| crystal | space group | case | experimental value | method | remark | result |
|---|---|---|---|---|---|---|
| cubic VW | Fd-3m, no. 227 | ε_biax = -0.75% in the (111) plane | - | r²SCAN | without LO-TO splitting | ω_max(Γ) 300 cm⁻¹ |
| tetragonal Ca2GeSiN4 | I-4, no. 82 | - | - | GGA-PBEsol | - | directionally averaged hole effective mass (harmonic mean) 0.968 m_e; Voigt–Reuss–Hill shear modulus 65.39 GPa; polycrystalline Young's modulus (Hill) 168.2 GPa; elastic constant C11 324.1 GPa; elastic constant C12 74.46 GPa |
| Al4PAs3 | P3m1 | - | - | PET-OMat-S (machine-learned potential) | without LO-TO splitting | ω_max(Γ) 423 cm⁻¹ |
| hexagonal Ba2CuZnSn2 | P-6m2, no. 187 | - | - | TM | - | density of states within about 0.2 eV of the Fermi energy 0.493 states/eV per atom |
| tetragonal CaPdAlSi2 | I-4m2, no. 119 | - | - | HSE06 | - | density of states within about 0.2 eV of the Fermi energy 0.176 states/eV per atom; Voigt–Reuss–Hill shear modulus 54.59 GPa; polycrystalline Young's modulus (Hill) 138.5 GPa; elastic constant C11 165.1 GPa; elastic constant C12 50.47 GPa; elastic constant C13 66.21 GPa |
| monoclinic Ag5H3F2 | C2/m, no. 12 | - | - | GGA-PBEsol | - | cell volume per atom 11.6 Å^3/atom |
| MgPt2In | P4/mmm | - | - | PET-MAD-S 1.6 (machine-learned potential) | without LO-TO splitting | ω_max(Γ) 275 cm⁻¹ |
| monoclinic Sn4S5Se3 | Pm, no. 6 | - | SnS1.25Se0.75 (alloy, P-3m1): optical gap = 1.71 eV (300 K, piezoreflectance) | HSE06+D3(BJ) | - | calculated band-gap energy 1.56 eV |
| M'-lutetium tantalate | P2/c, no. 13 | ε_biax = +1.2% in the (100) plane | - | r²SCAN | without LO-TO splitting | ω_max(Γ) 820 cm⁻¹ |
| cubic cobalt phosphoselenide | P213, no. 198 | - | - | HSE06 | without LO-TO splitting | ω_max(Γ) 428 cm⁻¹ |
| LaGaZn | C2/m | - | - | MACE-MPA-0 (machine-learned potential) | - | cell volume per atom 22.8 Å^3/atom |
| Zn4OTe3 | P-43m | - | - | GGA-PBEsol | - | density of states within about 0.4 eV of the Fermi energy 0.304 states/eV per atom |
| Sc2Ru4ZnGa | P4/mmm | - | - | GGA-PBEsol | - | lowest ω_opt(Γ) (< 0 if imaginary) 47.11 cm⁻¹; phonon-induced electrical resistivity parallel to the basal plane at 300 K 40.80 μΩ-cm; 300 K lattice-scattering resistivity along c 42.99 μΩ-cm; electron-phonon coupling parameter 0.936; electron MFP at 300 K 2.017 nm |
| orthorhombic WIrO4 | Cmmm, no. 65 | - | - | CHGNet 0.3.0 (machine-learned potential) | doubtful: it relaxed to a cell whose proportions differ from the given one's by over 8% | lowest ω_opt(Γ) (< 0 if imaginary) -97.36 cm⁻¹ |
| 2H-AuAlO2 | - | - | - | HSE06 | - | cell volume per atom 11.1 Å^3/atom |
| orthorhombic InAl2P2N | Imm2, no. 44 | - | - | PET-OMat-S+D3(BJ) (machine-learned potential) | - | bulk modulus 98 GPa |
| monoclinic TeSe2 | C2/m, no. 12 | under uniaxial strain of +1% in the [001] direction | - | HSE06+D3(BJ) | doubtful: it relaxed to a cell whose proportions differ from the given one's by over 8% | calculated band-gap energy 0.39 eV |
| orthorhombic Sc2S2Se | Immm, no. 71 | - | - | LDA | - | electron effective mass 0.39 m_e |
| tetragonal MgTlAs | P4/nmm, no. 129 | - | - | r²SCAN | without LO-TO splitting | ω_max(Γ) 268 cm⁻¹ |
| tetragonal Rb2SeCl4I2 | I4/m, no. 87 | - | - | HSE06 | - | calculated min. direct gap 2.492 eV |
| KYIn2I5Cl | P1 | - | - | HSE06 | - | E_f -1.35 eV per atom |
| trigonal ZnAl2SnO6 | P-3m1, no. 164 | - | - | MACE-MPA-0+D3(BJ) (machine-learned potential) | - | lowest ω_opt(Γ) (< 0 if imaginary) 61.79 cm⁻¹ |
| monoclinic Rb4AuI2Cl | P2/m, no. 10 | lattice fixed to that of Cs4AuI2Cl | - | HSE06 | - | calculated min. direct gap 3.964 eV |
| orthorhombic GaAl2P2As | Imm2, no. 44 | - | - | GGA-PBEsol | - | E_f -0.47 eV per atom |